Relaxed structures from a DFT study of N on O's site in SnO2 (P42/mnm)

They can include metastable forms and reference structures, such as a clean host or a free molecule. Learned potentials proposed many of the starting structures, and made any amorphous part.

A periodic cell (NO47Sn24, charge +3, net moment 2 μB), relaxed in HSE06 with forces of up to 0.79 eV/Å left:
72
Lattice="9.5187 0 0 0 9.5187 0 0 0 9.6027" pbc="T T T"
O 6.215 1.441 0.003
Sn 4.789 4.792 0.011
O 1.437 6.16 0.028
O 6.263 6.183 0.017
O 8.043 7.939 0
O 3.314 8.03 0.006
Sn 9.372 9.388 0.008
O 3.295 3.279 0.061
N 1.106 1.872 0.158
O 0.83 2.841 0.906
O 3.905 0.802 1.605
O 8.549 0.872 1.596
Sn 7.118 2.375 1.6
O 5.598 3.781 1.632
O 8.686 5.584 1.605
O 3.846 5.677 1.614
Sn 2.383 7.135 1.605
Sn 7.14 7.124 1.626
O 5.709 8.563 1.614
O 0.958 8.654 1.566
Sn 2.841 2.382 1.782
O 1.547 1.533 3.136
Sn 0.039 0.033 3.195
O 6.219 1.459 3.21
O 8.116 3.305 3.168
Sn 4.82 4.846 3.24
O 1.443 6.165 3.186
O 6.309 6.216 3.224
O 3.298 8.042 3.204
O 8.127 8.032 3.192
Sn 4.815 9.447 3.242
O 3.3 3.448 3.319
Sn 9.39 4.881 3.343
O 3.825 0.934 4.776
O 8.648 0.957 4.793
Sn 2.341 2.372 4.825
Sn 7.145 2.379 4.808
O 0.885 3.849 4.779
O 5.726 3.872 4.803
O 3.877 5.742 4.816
Sn 2.385 7.151 4.817
Sn 7.164 7.227 4.834
O 0.953 8.642 4.801
O 5.684 8.608 4.842
O 8.562 5.737 4.897
O 3.321 3.354 6.344
Sn 0.02 0.027 6.421
Sn 4.709 0.041 6.41
O 6.197 1.46 6.404
O 8.071 3.29 6.414
Sn 0.015 4.743 6.405
Sn 4.795 4.799 6.396
O 1.453 6.228 6.409
O 6.21 6.258 6.388
O 3.284 8.089 6.424
O 8.068 8.114 6.437
O 1.47 1.514 6.458
Sn 2.494 2.51 7.932
O 8.559 5.718 7.92
O 8.603 0.929 8.045
Sn 7.11 2.377 7.997
O 5.639 3.825 8.008
O 0.941 3.872 8.011
O 3.825 5.657 8.019
Sn 2.383 7.135 8.01
Sn 7.082 7.142 7.971
O 5.666 8.607 7.982
O 3.785 0.945 8.067
O 0.948 8.651 8.061
Sn 9.393 4.857 9.476
O 8.002 3.362 9.593
Sn 4.81 9.451 9.589

A periodic cell (NO47Sn24, charge +2, net moment 1 μB), relaxed in HSE06 with forces of up to 0.44 eV/Å left:
72
Lattice="9.5187 0 0 0 9.5187 0 0 0 9.6027" pbc="T T T"
O 6.208 1.452 0.01
Sn 4.795 4.793 0.016
O 1.458 6.144 0.035
O 6.265 6.208 0.026
O 3.305 8.043 0.013
O 8.069 7.999 0.013
Sn 9.428 9.482 0.025
O 3.355 3.292 0.058
O 0.852 2.796 0.833
O 3.872 0.836 1.6
O 8.52 0.868 1.635
Sn 7.128 2.38 1.604
O 5.656 3.826 1.635
O 8.707 5.564 1.598
O 3.852 5.69 1.62
Sn 2.377 7.139 1.609
Sn 7.16 7.145 1.619
O 0.947 8.634 1.597
O 5.701 8.581 1.622
Sn 2.716 2.386 1.734
Sn 0.029 0.032 3.207
O 1.522 1.52 3.171
O 6.202 1.48 3.214
O 8.117 3.307 3.184
Sn 4.812 4.833 3.232
O 1.45 6.16 3.194
O 6.3 6.222 3.215
O 3.297 8.047 3.21
O 8.124 8.022 3.205
Sn 4.792 9.479 3.235
O 3.293 3.421 3.281
Sn 9.392 4.88 3.345
O 3.826 0.935 4.788
O 8.62 0.942 4.8
Sn 2.354 2.385 4.834
Sn 7.139 2.382 4.81
O 0.892 3.864 4.785
O 5.713 3.872 4.807
O 3.868 5.728 4.816
Sn 2.385 7.152 4.82
Sn 7.137 7.218 4.835
O 0.943 8.629 4.804
O 5.677 8.617 4.831
O 8.551 5.738 4.894
Sn 0.016 0.022 6.422
Sn 4.716 0.033 6.417
O 1.462 1.496 6.43
O 6.188 1.469 6.4
O 3.316 3.333 6.384
O 8.062 3.301 6.409
Sn 0.001 4.763 6.409
Sn 4.78 4.793 6.408
O 1.447 6.242 6.407
O 6.212 6.256 6.406
O 3.292 8.08 6.424
O 8.072 8.097 6.428
O 8.566 0.919 8.012
Sn 7.104 2.376 7.994
Sn 2.444 2.459 7.982
O 5.663 3.846 8.008
O 0.955 3.901 7.964
O 3.834 5.678 8.024
O 8.576 5.706 7.966
Sn 2.375 7.138 8.016
Sn 7.12 7.151 7.993
O 5.681 8.604 7.992
O 3.807 0.928 8.055
O 0.941 8.642 8.054
Sn 9.458 4.774 9.495
N 1.16 1.761 9.589
O 8.002 3.345 9.586
Sn 4.805 9.466 9.594

A periodic cell (NO47Sn24, charge +1), relaxed in HSE06:
72
Lattice="9.5187 0 0 0 9.5187 0 0 0 9.6027" pbc="T T T"
N 1.428 1.433 0
O 6.218 1.454 0
O 3.316 3.312 0
O 8.067 3.299 0.001
Sn 4.768 4.769 0
Sn 9.499 4.781 0.001
O 1.448 6.223 0
O 6.21 6.216 0
O 8.016 8.011 0
O 3.304 8.062 -0.001
Sn 9.418 9.418 0
O 3.808 0.917 1.574
O 8.599 0.922 1.587
Sn 2.438 2.446 1.649
Sn 7.133 2.388 1.599
O 0.92 3.821 1.579
O 5.681 3.845 1.605
O 3.839 5.676 1.606
O 8.588 5.675 1.608
Sn 2.387 7.134 1.598
Sn 7.115 7.118 1.617
O 0.93 8.608 1.585
O 5.677 8.595 1.607
Sn 0.013 0.013 3.2
O 1.469 1.477 3.194
O 6.204 1.46 3.192
O 3.324 3.32 3.233
O 8.066 3.29 3.2
Sn 4.779 4.779 3.211
Sn 9.512 4.755 3.206
O 1.452 6.214 3.192
O 6.222 6.229 3.22
O 3.292 8.064 3.199
O 8.072 8.068 3.185
Sn 4.752 9.514 3.204
O 3.836 0.924 4.801
O 8.601 0.921 4.801
Sn 2.371 2.372 4.801
Sn 7.135 2.373 4.801
O 0.928 3.841 4.802
O 5.696 3.846 4.802
O 3.84 5.692 4.801
O 8.599 5.683 4.803
Sn 2.373 7.136 4.802
Sn 7.163 7.164 4.801
O 0.925 8.606 4.801
O 5.687 8.604 4.8
Sn 0.013 0.013 6.403
O 1.471 1.475 6.409
O 6.209 1.458 6.411
O 3.324 3.319 6.37
O 8.068 3.289 6.404
Sn 4.778 4.779 6.391
Sn 9.513 4.752 6.399
O 1.454 6.21 6.412
O 6.222 6.229 6.383
O 3.294 8.062 6.403
O 8.072 8.068 6.418
Sn 4.754 9.512 6.397
O 3.815 0.916 8.024
O 8.603 0.926 8.017
Sn 2.445 2.439 7.954
Sn 7.133 2.388 8.004
O 0.921 3.813 8.029
O 5.681 3.845 7.997
O 3.839 5.676 7.997
O 8.589 5.673 7.996
Sn 2.387 7.133 8.004
Sn 7.117 7.116 7.986
O 0.926 8.604 8.016
O 5.679 8.594 7.995
Sn 4.78 9.5 9.602

A periodic cell (NO47Sn24, charge +1, net moment 2 μB), relaxed in HSE06 with forces of up to 0.13 eV/Å left:
72
Lattice="9.5187 0 0 0 9.5187 0 0 0 9.6027" pbc="T T T"
N 1.371 1.375 0.001
O 6.21 1.456 0
O 3.317 3.315 0
O 8.065 3.294 0
Sn 4.779 4.78 0
Sn 9.507 4.766 0
O 1.452 6.213 0
O 6.211 6.215 0
O 8.002 7.998 0
O 3.297 8.063 0
Sn 9.397 9.397 0
Sn 4.766 9.508 0
O 3.809 0.935 1.582
O 8.582 0.906 1.594
Sn 7.135 2.38 1.601
O 0.937 3.812 1.582
O 5.676 3.842 1.606
O 3.838 5.673 1.606
O 8.593 5.667 1.605
Sn 2.38 7.136 1.601
Sn 7.114 7.115 1.62
O 0.91 8.586 1.595
O 5.67 8.597 1.605
Sn 2.484 2.484 1.667
Sn 0.011 0.012 3.196
O 1.48 1.479 3.167
O 6.202 1.462 3.199
O 8.069 3.29 3.197
Sn 4.789 4.79 3.216
Sn 9.516 4.752 3.204
O 1.458 6.206 3.199
O 6.228 6.231 3.219
O 3.292 8.066 3.197
O 8.069 8.066 3.187
Sn 4.751 9.516 3.204
O 3.337 3.334 3.255
O 3.828 0.923 4.801
O 8.611 0.927 4.801
Sn 2.363 2.363 4.801
Sn 7.139 2.376 4.801
O 0.926 3.832 4.801
O 5.707 3.854 4.802
O 3.85 5.705 4.801
O 8.602 5.684 4.801
Sn 2.375 7.14 4.802
Sn 7.167 7.168 4.801
O 0.929 8.614 4.802
O 5.686 8.605 4.802
O 3.336 3.334 6.348
Sn 0.011 0.012 6.407
O 1.476 1.483 6.436
O 6.203 1.462 6.404
O 8.069 3.29 6.405
Sn 4.789 4.79 6.387
Sn 9.515 4.752 6.399
O 1.459 6.205 6.404
O 6.228 6.232 6.384
O 3.292 8.067 6.406
O 8.068 8.067 6.415
Sn 4.751 9.516 6.399
Sn 2.483 2.485 7.935
O 3.808 0.934 8.021
O 8.582 0.908 8.008
Sn 7.135 2.381 8.002
O 0.937 3.812 8.021
O 5.676 3.842 7.997
O 3.838 5.674 7.996
O 8.593 5.667 7.997
Sn 2.379 7.136 8.002
Sn 7.114 7.115 7.983
O 0.908 8.585 8.008
O 5.669 8.597 7.998

A periodic cell (NO47Sn24, net moment 1 μB), relaxed in HSE06 with forces of up to 0.18 eV/Å left:
72
Lattice="9.5187 0 0 0 9.5187 0 0 0 9.6027" pbc="T T T"
O 3.843 0.916 1.591
O 8.572 0.901 1.604
Sn 2.402 2.4 1.616
Sn 7.137 2.376 1.598
O 0.922 3.844 1.592
O 5.691 3.843 1.599
O 3.843 5.686 1.599
O 8.59 5.675 1.597
Sn 2.379 7.135 1.598
Sn 7.13 7.128 1.603
O 0.908 8.574 1.603
O 5.681 8.59 1.598
O 1.458 1.457 3.205
O 6.208 1.461 3.198
O 3.309 3.304 3.207
O 8.065 3.294 3.197
Sn -0.001 4.756 3.197
Sn 4.764 4.762 3.198
O 1.46 6.209 3.198
O 6.217 6.216 3.203
O 3.299 8.06 3.197
O 8.06 8.053 3.195
Sn 0 9.516 3.197
Sn 4.758 9.515 3.197
O 3.837 0.918 4.796
O 8.59 0.913 4.796
Sn 2.375 2.373 4.796
Sn 7.138 2.375 4.796
O 0.923 3.837 4.796
O 5.686 3.839 4.796
O 3.839 5.681 4.796
O 8.596 5.676 4.796
Sn 2.378 7.135 4.796
Sn 7.144 7.141 4.796
O 0.918 8.59 4.796
O 5.682 8.596 4.796
O 1.458 1.458 6.388
O 6.208 1.461 6.395
O 3.31 3.304 6.385
O 8.065 3.294 6.396
Sn 0 4.755 6.396
Sn 4.764 4.762 6.394
O 1.461 6.208 6.395
O 6.216 6.216 6.39
O 3.299 8.06 6.396
O 8.06 8.054 6.397
Sn 0 9.516 6.396
Sn 4.759 9.515 6.395
O 3.843 0.916 8
O 8.573 0.902 7.989
Sn 2.403 2.4 7.976
Sn 7.138 2.376 7.994
O 0.922 3.843 8.001
O 5.692 3.843 7.994
O 3.843 5.686 7.994
O 8.589 5.676 7.995
Sn 2.378 7.134 7.995
Sn 7.13 7.128 7.989
O 0.908 8.573 7.989
O 5.681 8.59 7.995
N 1.441 1.441 9.597
O 6.217 1.458 9.597
O 3.324 3.317 9.598
O 8.075 3.286 9.598
Sn 4.764 4.761 9.597
Sn 9.514 4.767 9.597
O 1.457 6.217 9.598
O 6.214 6.214 9.597
O 8.042 8.035 9.597
O 3.292 8.069 9.597
Sn 4.77 9.511 9.597
Sn 9.472 9.47 9.597

A periodic cell (NO47Sn24, charge -1), relaxed in HSE06:
72
Lattice="9.5187 0 0 0 9.5187 0 0 0 9.6027" pbc="T T T"
O 3.885 0.929 1.619
O 8.547 0.889 1.63
Sn 2.348 2.346 1.564
Sn 7.143 2.374 1.601
O 5.704 3.85 1.604
O 0.932 3.886 1.619
O 3.85 5.7 1.603
O 8.593 5.686 1.594
Sn 2.376 7.141 1.6
Sn 7.152 7.151 1.593
O 0.891 8.548 1.63
O 5.689 8.593 1.595
Sn 4.771 0.002 3.199
O 1.45 1.449 3.223
O 6.217 1.468 3.21
O 3.292 3.289 3.183
O 8.065 3.306 3.201
Sn 4.749 4.748 3.193
Sn 0.003 4.769 3.199
O 1.469 6.217 3.21
O 6.212 6.212 3.195
O 3.309 8.063 3.201
O 8.053 8.05 3.213
Sn 9.514 9.513 3.201
O 3.845 0.919 4.799
O 8.584 0.913 4.798
Sn 2.38 2.378 4.799
Sn 7.147 2.385 4.799
O 0.922 3.845 4.799
O 5.679 3.838 4.799
O 3.838 5.676 4.799
O 8.593 5.678 4.798
Sn 2.387 7.146 4.799
Sn 7.126 7.124 4.799
O 0.916 8.585 4.799
O 5.681 8.593 4.799
Sn 4.77 0.002 6.399
O 1.448 1.45 6.375
O 6.216 1.47 6.387
O 3.293 3.289 6.415
O 8.066 3.306 6.397
Sn 4.75 4.748 6.404
Sn 0.003 4.77 6.399
O 1.468 6.218 6.387
O 6.212 6.213 6.403
O 8.053 8.049 6.384
O 3.31 8.062 6.397
Sn 9.514 9.513 6.396
O 3.883 0.927 7.979
O 8.545 0.886 7.967
Sn 2.348 2.347 8.033
Sn 7.142 2.374 7.997
O 0.935 3.889 7.978
O 5.704 3.85 7.994
O 3.849 5.7 7.994
O 8.593 5.685 8.003
Sn 2.376 7.141 7.997
Sn 7.153 7.151 8.004
O 0.893 8.549 7.968
O 5.689 8.594 8.003
Sn 0.042 0.041 9.6
Sn 4.75 0.012 9.6
N 1.452 1.46 9.599
O 6.216 1.467 9.6
O 3.343 3.335 9.6
O 8.066 3.297 9.6
Sn 0.014 4.748 9.6
Sn 4.766 4.764 9.6
O 1.466 6.217 9.6
O 6.224 6.224 9.6
O 3.3 8.063 9.6
O 8.08 8.077 9.6

A periodic cell (NO47Sn24, charge +5), relaxed in DD-RSH-CAM with forces of up to 0.21 eV/Å left:
72
Lattice="9.5187 0 0 0 9.5187 0 0 0 9.6027" pbc="T T T"
Sn 7.72 0.073 0.02
O 6.285 1.453 0.038
O 3.217 3.099 0.003
O 8.073 3.287 0.026
Sn 0.045 4.724 0.02
Sn 4.754 4.654 0.013
O 6.172 6.123 0.024
O 1.452 6.269 0.041
O 8.163 7.75 0.037
O 3.331 7.974 0.042
Sn 4.655 9.496 0.025
O 1.443 0.417 0.469
O 5.906 8.692 1.496
O 3.849 0.89 1.627
O 8.506 0.909 1.635
O 0.965 3.775 1.605
O 5.643 3.826 1.638
O 3.843 5.514 1.61
O 8.616 5.567 1.631
Sn 7.124 6.931 1.649
Sn 2.537 6.955 1.626
Sn 2.451 2.396 1.722
Sn 7.167 2.56 1.709
O 3.328 8.071 3.137
Sn 4.839 0.011 3.223
O 1.417 1.378 3.163
O 6.225 1.514 3.215
Sn 0.056 4.761 3.241
O 1.433 6.326 3.178
O 8.136 8.023 3.154
Sn 9.35 0.112 3.32
O 3.331 3.253 3.268
O 8.113 3.314 3.285
Sn 4.75 4.751 3.271
O 6.198 6.224 3.258
O 3.837 0.846 4.814
Sn 2.379 2.308 4.796
Sn 7.081 2.432 4.837
O 0.991 3.852 4.808
O 5.677 3.885 4.828
O 3.789 5.719 4.808
O 8.658 5.707 4.821
Sn 7.211 7.142 4.832
Sn 2.382 7.23 4.821
O 5.765 8.614 4.822
O 0.887 8.672 4.829
O 8.494 0.949 4.88
O 3.342 3.276 6.334
Sn 4.835 0.009 6.42
Sn 9.435 0.065 6.422
O 1.412 1.467 6.38
O 6.19 1.53 6.443
O 8.093 3.346 6.371
Sn 0.059 4.765 6.397
Sn 4.727 4.785 6.377
O 6.192 6.23 6.397
O 1.436 6.327 6.458
O 8.132 8.018 6.508
O 3.358 8.053 6.489
Sn 2.447 2.422 7.866
Sn 7.153 2.572 7.943
O 3.832 0.873 8.017
O 8.464 0.952 8.019
O 0.964 3.795 8.026
O 5.629 3.836 8.002
O 3.813 5.555 8.043
O 8.623 5.576 8.019
Sn 7.131 6.934 8.005
Sn 2.482 7.021 8.032
O 5.919 8.699 8.173
O 1.101 8.982 8.236
N 1.401 0.509 8.888

A periodic cell (NO47Sn24, charge +4, net moment 1 μB), relaxed in DD-RSH-CAM with forces of up to 0.56 eV/Å left:
72
Lattice="9.5187 0 0 0 9.5187 0 0 0 9.6027" pbc="T T T"
O 6.518 1.251 0.043
O 3.19 3.143 0.005
O 8.08 3.221 0.042
Sn 0.029 4.717 0.021
Sn 4.738 4.695 0.007
O 6.197 6.138 0.029
O 1.448 6.274 0.042
O 8.047 7.917 0.049
O 3.306 8.024 0.047
Sn 4.792 9.454 0.012
Sn 8.433 0.267 0.067
O 1.01 0.529 0.377
O 3.855 0.907 1.568
O 0.941 3.765 1.615
O 5.604 3.797 1.609
O 3.86 5.552 1.62
O 8.6 5.606 1.613
Sn 2.533 6.979 1.616
O 5.713 8.565 1.623
Sn 2.442 2.382 1.707
Sn 7.1 2.511 1.718
Sn 7.099 7.007 1.653
O 8.482 0.966 1.854
O 1.458 1.368 3.181
O 6.171 1.516 3.241
O 3.321 3.271 3.25
Sn 0.019 4.763 3.233
O 1.427 6.298 3.166
O 8.149 8.027 3.17
O 3.248 8.087 3.157
Sn 4.785 9.514 3.217
O 8.044 3.348 3.278
Sn 4.764 4.745 3.266
O 6.23 6.187 3.259
Sn 9.396 0.1 3.389
O 3.84 0.862 4.813
Sn 2.397 2.344 4.801
Sn 7.08 2.431 4.846
O 0.963 3.846 4.805
O 5.651 3.867 4.839
O 3.796 5.704 4.802
O 8.657 5.707 4.831
Sn 7.2 7.13 4.837
Sn 2.367 7.18 4.821
O 0.892 8.633 4.838
O 5.743 8.586 4.803
O 8.524 0.969 4.907
Sn 9.49 0.04 6.411
O 1.459 1.455 6.352
O 6.207 1.496 6.429
O 3.328 3.297 6.361
O 8.037 3.372 6.4
Sn 0.042 4.748 6.42
Sn 4.728 4.789 6.394
O 6.221 6.192 6.401
O 3.317 8.056 6.444
Sn 4.827 9.491 6.408
O 1.433 6.296 6.466
O 8.124 8.034 6.495
O 8.549 1.028 7.903
Sn 2.472 2.354 7.889
O 3.987 0.941 8.02
Sn 7.106 2.508 7.957
O 0.948 3.758 8.035
O 5.602 3.805 8.03
O 3.823 5.612 8.041
O 8.617 5.617 8.043
Sn 7.111 7.006 8.01
Sn 2.459 7.086 8.03
O 5.736 8.546 8.038
O 1.107 8.92 8.127
N 1.54 0.466 8.794

A periodic cell (NO47Sn24, charge +3, net moment 2 μB), relaxed in DD-RSH-CAM with forces of up to 0.49 eV/Å left:
72
Lattice="9.5187 0 0 0 9.5187 0 0 0 9.6027" pbc="T T T"
O 6.222 1.444 0.003
Sn 4.791 4.788 0.01
O 1.434 6.169 0.028
O 6.254 6.189 0.018
O 8.022 7.942 0.005
O 3.304 8.038 0.006
Sn 9.358 9.377 0.008
O 3.312 3.259 0.056
N 1.098 1.887 0.159
O 0.857 2.846 0.905
O 3.926 0.814 1.605
O 8.562 0.881 1.597
Sn 7.117 2.376 1.603
O 5.618 3.803 1.629
O 8.693 5.573 1.602
O 3.84 5.667 1.614
Sn 2.385 7.137 1.605
Sn 7.126 7.121 1.628
O 0.94 8.643 1.568
O 5.702 8.562 1.614
Sn 2.829 2.374 1.78
O 1.558 1.52 3.147
Sn 0.032 0.024 3.199
O 6.227 1.461 3.213
O 8.107 3.312 3.172
Sn 4.819 4.841 3.241
O 1.439 6.176 3.186
O 6.297 6.222 3.225
O 3.294 8.043 3.205
O 8.113 8.03 3.191
Sn 4.815 9.451 3.242
O 3.325 3.421 3.318
Sn 9.383 4.891 3.351
O 3.832 0.929 4.781
O 8.648 0.952 4.794
Sn 2.347 2.372 4.826
Sn 7.145 2.382 4.809
O 0.889 3.856 4.777
O 5.728 3.878 4.807
O 3.872 5.735 4.814
Sn 2.385 7.151 4.819
Sn 7.16 7.226 4.835
O 0.945 8.637 4.804
O 5.683 8.608 4.839
O 8.557 5.74 4.901
O 3.326 3.356 6.34
Sn 0.016 0.025 6.422
Sn 4.715 0.039 6.409
O 6.203 1.462 6.404
O 8.075 3.287 6.415
Sn 0.015 4.748 6.4
Sn 4.796 4.802 6.394
O 1.457 6.23 6.41
O 6.205 6.264 6.39
O 3.285 8.086 6.425
O 8.058 8.112 6.437
O 1.475 1.515 6.456
Sn 2.503 2.514 7.923
O 8.556 5.715 7.918
O 8.597 0.919 8.044
Sn 7.11 2.379 7.995
O 5.644 3.833 8.006
O 0.946 3.88 8.004
O 3.825 5.654 8.021
Sn 2.383 7.134 8.01
Sn 7.079 7.141 7.971
O 5.66 8.606 7.985
O 3.795 0.947 8.061
O 0.932 8.64 8.061
Sn 9.393 4.857 9.468
O 8.013 3.351 9.591
Sn 4.812 9.455 9.59

A periodic cell (NO47Sn24, charge +2, net moment 1 μB), relaxed in DD-RSH-CAM with forces of up to 0.43 eV/Å left:
72
Lattice="9.5187 0 0 0 9.5187 0 0 0 9.6027" pbc="T T T"
O 6.214 1.455 0.011
Sn 4.794 4.788 0.016
O 1.456 6.149 0.036
O 6.261 6.211 0.029
O 3.295 8.048 0.012
O 8.052 8.002 0.019
Sn 9.416 9.475 0.023
O 3.375 3.274 0.052
O 0.91 2.775 0.812
O 3.884 0.846 1.602
O 8.538 0.884 1.637
Sn 7.125 2.38 1.608
O 5.666 3.84 1.635
O 8.718 5.549 1.595
O 3.846 5.682 1.621
Sn 2.377 7.141 1.61
Sn 7.144 7.149 1.622
O 0.934 8.63 1.598
O 5.692 8.583 1.622
Sn 2.719 2.39 1.74
Sn 0.028 0.029 3.21
O 1.534 1.513 3.182
O 6.21 1.479 3.217
O 8.102 3.316 3.191
Sn 4.813 4.831 3.236
O 1.443 6.174 3.196
O 6.293 6.228 3.216
O 3.293 8.048 3.211
O 8.111 8.025 3.203
Sn 4.79 9.482 3.236
O 3.31 3.407 3.289
Sn 9.384 4.888 3.353
O 3.833 0.933 4.792
O 8.622 0.94 4.801
Sn 2.356 2.384 4.837
Sn 7.139 2.384 4.813
O 0.89 3.872 4.784
O 5.712 3.877 4.812
O 3.866 5.725 4.816
Sn 2.385 7.154 4.821
Sn 7.136 7.217 4.838
O 0.935 8.625 4.807
O 5.675 8.616 4.829
O 8.549 5.742 4.899
Sn 0.011 0.021 6.421
Sn 4.723 0.03 6.416
O 1.465 1.496 6.427
O 6.192 1.47 6.4
O 3.314 3.337 6.383
O 8.062 3.299 6.41
Sn 0.001 4.767 6.409
Sn 4.782 4.797 6.41
O 1.453 6.241 6.407
O 6.207 6.263 6.408
O 3.291 8.079 6.425
O 8.061 8.097 6.428
O 3.82 0.928 8.048
O 8.555 0.907 8.008
Sn 7.105 2.377 7.994
Sn 2.453 2.46 7.973
O 0.949 3.901 7.962
O 5.668 3.853 8.008
O 3.835 5.677 8.026
O 8.571 5.706 7.964
Sn 2.373 7.138 8.016
Sn 7.116 7.151 7.993
O 5.675 8.604 7.996
O 0.925 8.633 8.052
Sn 9.454 4.775 9.484
N 1.157 1.751 9.551
O 8.018 3.329 9.589
Sn 4.804 9.472 9.595

A periodic cell (NO47Sn24, charge +1), relaxed in DD-RSH-CAM:
72
Lattice="9.5187 0 0 0 9.5187 0 0 0 9.6027" pbc="T T T"
O 6.22 1.457 0
O 3.313 3.311 0
O 8.067 3.292 0.001
Sn 4.77 4.771 0
Sn 9.503 4.779 0.001
O 1.453 6.223 0
O 6.208 6.213 0
O 8.005 8.001 0
O 3.294 8.064 0
Sn 9.401 9.402 0
Sn 4.778 9.504 -0.001
O 3.809 0.92 1.575
O 8.597 0.913 1.586
Sn 7.132 2.384 1.603
O 0.921 3.816 1.578
O 5.676 3.845 1.605
O 3.841 5.674 1.605
O 8.592 5.669 1.607
Sn 2.384 7.133 1.603
Sn 7.112 7.113 1.617
O 0.918 8.603 1.585
O 5.67 8.597 1.607
Sn 2.459 2.463 1.668
Sn 0.011 0.012 3.2
O 1.475 1.48 3.194
O 6.207 1.462 3.195
O 3.328 3.325 3.243
O 8.066 3.288 3.199
Sn 4.781 4.782 3.213
Sn 9.513 4.756 3.207
O 1.458 6.213 3.196
O 6.227 6.231 3.218
O 3.29 8.064 3.198
O 8.067 8.065 3.183
Sn 4.754 9.515 3.206
O 3.835 0.92 4.801
O 8.605 0.925 4.801
Sn 2.371 2.372 4.801
Sn 7.133 2.376 4.802
O 0.921 3.838 4.802
O 5.701 3.856 4.802
O 3.852 5.698 4.801
O 8.6 5.683 4.802
Sn 2.375 7.134 4.801
Sn 7.168 7.169 4.801
O 0.927 8.608 4.802
O 5.685 8.604 4.801
Sn 0.011 0.012 6.403
O 1.476 1.479 6.408
O 6.21 1.46 6.408
O 3.328 3.325 6.359
O 8.066 3.288 6.405
Sn 4.781 4.782 6.39
Sn 9.514 4.755 6.396
O 1.458 6.211 6.409
O 6.227 6.231 6.385
O 3.29 8.064 6.404
O 8.067 8.065 6.42
Sn 4.756 9.514 6.396
Sn 2.462 2.46 7.934
O 3.813 0.919 8.024
O 8.6 0.916 8.018
Sn 7.133 2.385 8.001
O 0.921 3.811 8.027
O 5.676 3.845 7.998
O 3.841 5.674 7.998
O 8.593 5.668 7.996
Sn 2.384 7.133 8.001
Sn 7.112 7.112 7.986
O 0.916 8.601 8.018
O 5.671 8.596 7.996
N 1.431 1.43 9.602

A periodic cell (NO47Sn24, charge +1, net moment 2 μB), relaxed in DD-RSH-CAM with forces of up to 0.23 eV/Å left:
72
Lattice="9.5187 0 0 0 9.5187 0 0 0 9.6027" pbc="T T T"
O 6.212 1.46 0
O 3.313 3.312 0
O 8.064 3.289 0
Sn 4.781 4.782 0
Sn 9.509 4.766 0
O 1.458 6.214 0
O 6.212 6.214 0
O 7.994 7.992 0
O 3.29 8.063 0
Sn 9.384 9.384 0
Sn 4.765 9.51 0
O 3.813 0.94 1.582
O 8.577 0.896 1.596
Sn 7.134 2.378 1.604
O 0.941 3.815 1.582
O 5.672 3.843 1.606
O 3.841 5.671 1.606
O 8.597 5.663 1.606
Sn 2.377 7.135 1.604
Sn 7.114 7.114 1.618
O 0.898 8.58 1.596
O 5.663 8.599 1.606
Sn 2.497 2.497 1.682
Sn 0.008 0.009 3.197
Sn 4.753 0 3.207
O 1.483 1.483 3.165
O 6.205 1.465 3.201
O 8.068 3.289 3.196
Sn 0 4.753 3.206
Sn 4.791 4.792 3.218
O 1.463 6.207 3.201
O 6.231 6.233 3.216
O 3.29 8.068 3.196
O 8.063 8.062 3.188
O 3.339 3.338 3.263
O 3.828 0.921 4.801
O 8.615 0.927 4.801
Sn 2.363 2.364 4.801
Sn 7.14 2.377 4.801
O 0.922 3.83 4.801
O 5.711 3.862 4.802
O 3.86 5.71 4.801
O 8.603 5.681 4.801
Sn 2.377 7.141 4.801
Sn 7.167 7.168 4.802
O 0.928 8.617 4.802
O 5.682 8.604 4.802
O 3.339 3.338 6.34
Sn 0.009 0.009 6.407
Sn 4.753 0 6.396
O 1.481 1.485 6.437
O 6.205 1.465 6.402
O 8.068 3.289 6.407
Sn -0.001 4.753 6.396
Sn 4.791 4.792 6.385
O 1.463 6.207 6.402
O 6.231 6.233 6.386
O 3.29 8.068 6.407
O 8.063 8.062 6.415
Sn 2.496 2.497 7.922
O 3.814 0.941 8.02
O 8.578 0.898 8.007
Sn 7.134 2.378 7.999
O 0.941 3.816 8.021
O 5.672 3.843 7.997
O 3.841 5.671 7.997
O 8.597 5.663 7.997
Sn 2.377 7.135 7.999
Sn 7.114 7.114 7.985
O 0.897 8.579 8.008
O 5.663 8.599 7.997
N 1.361 1.363 9.6
